Computed values

According to MACE-MPA-0 (machine-learned potential), trigonal SbBN2 (P3m1, #156) (remark: doubtful: it includes the strain energy of another functional's geometry) has a formation energy of 0.39 eV atom⁻¹.

According to PBEsol, tetragonal SnLiS3 (P4mm, #99) has a volume of 23.7 Å3/atom.

At the r2SCAN level, rhombohedral Ge2BiSbTe5 (R3m, #160) (remark: doubtful: it includes the strain energy of another functional's geometry) shows a formation energy of -0.10 eV atom⁻¹.

At the MACE-MPA-0 (machine-learned potential) level, trigonal ZrSiCSn (P3m1, #156) shows a min. optical phonon freq. at Γ (imag. as negative) of -54.85 cm^-1.

At the PBE+D3(BJ) level, rhombohedral Mg2AsBr (R3m, #160) (at 4 GPa) shows a volume of 24.8 Å3/atom.

According to PW91, Ni4In3Al3 (P2/m) (+2.4% uniaxial strain along [100]) has a DOS within ~0.2 eV of E_F of 0.305 states/eV per atom.

According to PBEsol, TbH2 (Fm-3m) (-2.25% biaxial strain in the (111) plane, other dimensions held) (remark: not the ground state) has a magnetic moment of 1.97 Bohr magnetons per atom.

According to PBE, tetragonal Co4VSi10 (I4/mmm, #139) has a formation energy of -0.38 eV atom⁻¹.

According to MACE-MPA-0 (machine-learned potential), monoclinic Cu3CdO4 (Pm, #6) (remark: without LO-TO splitting) has a highest optical phonon frequency at Γ of 441 cm^-1.

According to LDA, trigonal In3Pd2 (P-3m1, #164) (on the lattice of Ni2In3) has a DOS within ~0.2 eV of E_F of 0.264 states/eV per atom.

At the PBE level, In2GaAl2N5 (R3m) shows a formation energy of -0.51 eV atom⁻¹.

At the PBE level, trigonal GaInPSb (P3m1, #156) shows a formation energy of -0.14 eV atom⁻¹.

According to PBE+D3(BJ), ReSTe (P-6m2) (at 6 GPa) has a ΔV/V of -8.687 %.

At the r2SCAN level, orthorhombic TaHfN2 (Amm2, #38) (+3% uniaxial strain along [001], other dimensions held) shows a DOS within ~0.4 eV of E_F of 0.308 states/eV per atom, an energy difference ΔE with respect to the unstrained lattice of 17.14 meV per atom and a σ_uniaxial (tensile > 0) of 16.08 GPa.

At the PBEsol level, tetragonal FeCrN2 (P-4m2, #115) shows a D_calc of 5.921 g/cm³, a mean nearest-neighbour distance of 1.836 Å, an a-axis length of 3.024 Å, a lattice parameter c of 4.166 Å and a ⟨d⟩ from the Cr site to its 4 NNs of 1.837 Å.

According to PBEsol, trigonal ZrHfCN (P3m1, #156) (-2.4% uniaxial strain along [1-100]) has a calculated E_g of 0.00 eV.

According to PBE, tetragonal Al4La (I4/mmm, #139) has a DOS within ~0.2 eV of E_F of 0.507 states/eV per atom, a free-carrier plasma energy averaged over all directions of 5.083 eV, an ab-plane unscreened plasma frequency of 4.872 eV, a bare c-axis plasma frequency ω_p,c of 5.481 eV, a ρ_0λ averaged over transport directions of 12.84 10⁻¹⁶ Ω m² and a ρλ figure of merit for basal-plane transport of 14.58 10⁻¹⁶ Ω m².

At the PET-MAD-S 1.6 (machine-learned potential) level, vacancy-ordered double perovskite Cs2WCl6 (Fm-3m) shows a volume of 29.8 Å3/atom. Measurements on it find a volume of 29.87 Å³/atom (293 K, diffraction).

According to PET-MAD-S 1.6 (machine-learned potential), tetragonal Cu2Sc (I4/mmm, #139) (remark: without LO-TO splitting) has a highest optical phonon frequency at Γ of 254 cm^-1.

At the PBE0@PBE level, monoclinic AlGaIn2As3P (Cm, #8) shows a calculated E_g of 1.87 eV.

At the HSE06@PBE level, beta-NaS (P63/mmc) (+3% biaxial strain in the (11-20) plane, other dimensions held) shows a calculated direct band gap of 2.237 eV.

According to PBEsol, rhombohedral Gd2Mg3Ca3 (R-3m, #166) (-1.2% biaxial strain in the (0001) plane) has a volume of 30.4 Å3/atom.

At the PBE level, wurtzite BP (P63mc) (-1% biaxial strain in the (0001) plane) shows an out-of-plane strain normal to (0001) of 0.110 %.

At the GFN1-xTB (tight binding) level, hexagonal germanium carbide (GeC) (P-6m2, #187) shows a volume of 11.3 Å3/atom.

At the PET-MAD-S 1.6 (machine-learned potential) level, Pt3Pb2TeS (R3m) (-0.75% biaxial strain in the (0001) plane) shows a volume of 23.6 Å3/atom.

At the r2SCAN level, orthorhombic PdPtSi2 (Pmn2_1, #31) (+1% biaxial strain in the (010) plane) shows an a-axis length of 3.600 Å, a lattice parameter b of 5.535 Å, a lattice parameter c of 6.075 Å, a D_calc of 9.815 g/cm³, a mean nearest-neighbour distance of 2.424 Å and a shortest Pd nearest-neighbour distance of 2.412 Å.

At the LDA level, rhombohedral GaAlO3 (R32, #155) shows a formation energy of -2.78 eV atom⁻¹.

According to PBEsol, hexagonal Bi3Ba5 (P6_3/mcm, #193) (-1% uniaxial strain along [1-100]) has an energy difference ΔE with respect to the unstrained lattice of 0.681 meV per atom and a σ_uniaxial (tensile > 0) of -0.499 GPa.

According to PBE0@PBE, HfSiC2 (P3m1) has a calculated E_g of 2.54 eV.

According to PBEsol, tetragonal Al2AgCo (P4/mmm, #123) (at 6 GPa) has a magnetic moment of 0.11 Bohr magnetons per atom.

According to PBE, triclinic InAlSiGeO7 (P1, #1) has an electron band mass of 0.35 m_0.

According to WC, orthorhombic Ta2SiGe (Pmmm, #47) (at 6 GPa) has a calculated E_g of 0.00 eV.